[GGA-PBEsol] U2Rh2Sn [No. 127] (remark: doubtful: the average over energy may be far from the value at the Fermi level itself, and can even change the other way): N(E) within ~0.2 eV of EF = 2.261 states/eV per atom
[SevenNet-l3i5 (machine-learned potential)] SiSn [I-4], +1.6% biaxial strain in the (001) plane: average volume per atom = 27.9 Å³ per atom
[r²SCAN] InAlB2P4 [No. 156]: crystallographic density Dx = 3.507 g/cm^3, mean NN distance = 2.127 Å, a-axis length = 3.578 Å, cell parameter along the c axis = 12.27 Å, ⟨dNN⟩ (In site, 4-fold coordination) = 2.432 Å
[HSE] Hg3ZnS4 [No. 38], ordered variant in Imm2: crystallographic density Dx = 6.755 g/cm^3, mean NN distance = 2.462 Å, a-axis length = 4.095 Å, b = 8.212 Å, cell parameter along the c axis = 11.63 Å
[r²SCAN] In2Al4N3As3 [No. 8]: average volume per atom = 17.5 Å³ per atom
[GGA-PBEsol] SrCaAg2AsP [No. 164], biaxially strained by +1.5% in the (0001) plane: E(ε) − E(0) = 5.351 meV atom⁻¹, average in-plane normal stress (+ tensile, − compressive) = 2.553 GPa
[GGA-PBEsol] yuanjiangite (AuSn): average volume per atom = 22.5 Å³ per atom; vs measured: volume = 22.35 Å³/atom (diffraction)
[LDA] AuRhO2 [No. 194]: mh* (harmonic average over directions) = 3.811 m0